Simulation summary

| formula | symmetry | case | theory | remark | result | experiment |
|---|---|---|---|---|---|---|
| SnSiO₄ | P2₁, #4 | - | MACE-MPA-0 (machine-learned potential) | - | bulk modulus 25 GPa | - |
| intermetallic Ir₃Ni₂PtCu₃ | P31m, #157 | - | DFT-PBE | - | net magnetic moment 0.24 μB/atom | - |
| (110)-oriented intermetallic TiCo₂Al surface | P4/mmm, #123 | 8.3 Å thick | DFT-PBE | - | surface energy 1.81 J/m2 | - |
| ferroelectric LiTaO3 | R3c | (11-20) surface, 10.3 Å film | HSE06@PBE | - | calculated band gap 5.31 eV | bulk LiTaO3 (R3c): band gap = 4.8 eV (powder, UV-vis diffuse reflectance) |
| AgGaSbCl | R3m | (11-20) surface, 8.7 Å film | HSE06+D3(BJ) | - | calculated smallest direct gap 2.297 eV | - |
| (110)-oriented cubic gallium phosphide surface | - | 11.5 Å thick | HSE06@PBE | - | electron affinity 3.96 eV | electron affinity = 3.74 eV ((110) face, photoemission ionisation energy less the band gap) |
| tantalum titanium zinc silicide (Ta₃TiZn₂Si₂) | Fmm2, #42 | - | DFT-PBEsol | - | volume 15.1 Å³/atom | - |
| GeSSe | P3m1, #156 | - | r2SCAN+D3(BJ) | - | formation energy -0.24 eV/atom | - |
| (112̄0)-oriented In₄AlP₄As surface | R3m, #160 | 4.1 Å thick | DFT-PBEsol | - | ionization energy 5.46 eV | - |
| VW | Cmmm | (100) surface, 10.8 Å film | DFT-PBE | - | work function 4.02 eV | - |
| indium gallium aluminum nitride (InGaAl₄N₆) | Cm, #8 | neutral Gaᵢ center, supercell size: 24 atoms | DFT-r2SCAN | - | net spin moment of the cell 1 μB; largest spin moment on one atom 0.152 μB | - |
| WSiC₂ | P3m1, #156 | neutral V_C center (next to 4 Si), -0.5% biaxial strain in the (0001) plane of the ordered structure, 32-atom supercell, referenced to the pure elements | DFT-PBEsol | - | formation energy 2.12 eV | - |
| fluorite-type PtIn₂ | - | - | DFT-PBE | - | density of states within about 0.2 eV of the Fermi level 0.396 states/eV per atom; mean Fermi velocity 11.05 10⁵ m/s | - |
| LiH | Fm-3m | (110) surface, 14.1 Å film | DFT-HSE06 | - | calculated smallest direct gap 4.016 eV | - |
| Sn₄Si₃GeO₁₆ | Imm2, #44 | neutral V_Sn center (site 3 of 4), 24-site supercell, all Δμ = 0 relative to the elemental phases | WC | doubtful: it includes the strain energy of another functional's geometry | formation energy 10.23 eV | - |
| In₂AlBO₆ | R32, #155 | - | DFT-PBEsol | doubtful: it includes the strain energy of another functional's geometry | energy of mixing from InBO3 and InAlO3 in the R-3c structure 70.06 meV/atom | - |
| (010)-oriented manganese pyrovanadate surface | C2/m, #12 | 8.5 Å thick | DFT (LDA) | - | largest spin moment on one atom 4.016 μB | - |
| Al₃Ga₃As₄Sb₂ | Cm, #8 | - | SCAN | - | mean electron effective mass 0.06 m_e | - |
| MnP-type NiSi | Pnma | (001) surface, 14.0 Å film | DFT-r2SCAN | - | work function 4.57 eV | NiSi (Pnma): work function = 4.84 eV (approximate value) |
| LaPO4 | I41/amd | Cl substituting for O, 1 in 24 | r2SCAN+D3(BJ)-ATM | - | net spin moment of the cell 1 μB; largest spin moment on one atom 0.123 μB | - |
| gallium aluminum antimonide (GaAl₂Sb₃) | P3m1, #156 | (112̄0) surface, 6.6 Å thick | PET-MAD-S 1.6 (machine-learned potential) | - | surface energy 0.65 J/m2 | - |
| (010)-oriented Ge₂STe surface | Cm, #8 | 9.9 Å thick | DFT-PBEsol | - | surface energy 0.37 J/m2 | - |
| Ta2NbN3 | Amm2 | (010) surface, 4.4 Å film | DFT-PBEsol | - | density of states within about 0.2 eV of the Fermi level 0.968 states/eV per atom | - |
| NaBiSeTe | R3m | (11-20) surface, 8.7 Å film | PW91 | - | ionization energy 4.93 eV | - |